Ti2Mo2C3 (R-3m), B(C) center (next to 6 Ti), sublattice concentration 1/12 by GGA-PBEsol → density of states within about 0.4 eV of the Fermi level 0.335 states/eV per atom
SrCaGa2 (Amm2), (110) surface, 9.1 Å film by HSE12 → work function 3.0 eV
Mg4Hg4SeSTe6 (Cm) by r²SCAN → energy of mixing from Mg2Hg2STe3 and Mg2Hg2SeTe3 in the P3m1 structure -0.165 meV/atom
(001)-oriented YCu4P2 surface (P42/mnm), 9.4 Å slab by optB86b-vdW (remark: doubtful: it includes the strain energy of another functional's geometry) → surface energy 1.5 J/m2
PtSe2 (R-3m), sheet, 3 layers by r²SCAN → theoretical smallest direct gap 1.109 eV
Ni12AlSi3 (P4/mmm), Pt substituting for Ni (site 3 of 5), 8.33% Pt by r²SCAN → density of states within about 0.4 eV of the Fermi level 0.704 states/eV per atom
WInOBr4 (P-1) by LDA → density of states within about 0.4 eV of the Fermi level 0.546 states/eV per atom
(111)-oriented Hf6Al2N surface (Fm-3m), 10.0 Å slab by HSE → work function 4.2 eV
Co2FeAl (Fm-3m) by LDA → density of states within about 0.4 eV of the Fermi level 0.673 states/eV per atom, spin polarisation near the Fermi level -33.15 %, largest spin moment on one atom 2.624 μB [observed: CoFe0.5Al0.5 (Pm-3m): ordered moment 2.68 μB (film, 10 nm, for Fe, 300 K, XMCD sum rules)]
ZrTi2VN4 (R-3m), C(N) center (next to 3 Ti and 3 Zr), sublattice concentration 1/16 by r²SCAN → density of states within about 0.4 eV of the Fermi level 0.429 states/eV per atom
FePd3 (R-3m) by r²SCAN+rVV10 → volume 14 Å³/atom
(010)-oriented Ag2SiSe3 surface (P21/c), 10.3 Å slab by r²SCAN → electron affinity 3.8 eV
NiRhF6 (P312), neutral H interstitial, 24-atom cell by r²SCAN → largest shift of a host atom 0.281 Å
(001)-oriented Pt5P2 surface (C2/c), 7.3 Å slab by HSE → work function 5.2 eV
TiSnTaSe6 (P3m1), Pb substituting for Sn, 1 in 4 by HSEsol → density of states within about 0.4 eV of the Fermi level 0.243 states/eV per atom
Ti2As, slab model of the (001) surface, roughly 14 angstroms thick by LDA → work function 3.5 eV
La4RuCuAu2 (Pmm2) by GGA-PBEsol → volume 25 Å³/atom
Ti3Pd4 (R-3), Co(Pd) center (8-fold site), sublattice concentration 1/16 by HSE → density of states within about 0.4 eV of the Fermi level 0.592 states/eV per atom
RbMnSe2 (I-4m2), (100) surface, 3.9 Å film by GGA-PBEsol → magnetic moment 1.0 μB/atom
Nb5Ir4Rh (P4/mmm), Pd(Rh) center, sublattice concentration 1/4 by r²SCAN+SOC → density of states within about 0.4 eV of the Fermi level 0.800 states/eV per atom
Ag3Al5 (P4/mmm), (110) surface, 4.0 Å film by r²SCAN (remark: doubtful) → work function 4.4 eV
CrB-type NbB (Cmcm), (100) surface, 8.2 Å film by r²SCAN → surface energy 4.0 J/m2
Sn7Ge2Si5 (Imm2), As(Sn) center (site 6 of 7), sublattice concentration 1/14 by r²SCAN → density of states within about 0.4 eV of the Fermi level 0.192 states/eV per atom
CaVO2 (C2/m) by HISS → theoretical widest gap near the Fermi level 4.030 eV, theoretical gap between filled and empty levels 4.030 eV, largest spin moment on one atom 2.435 μB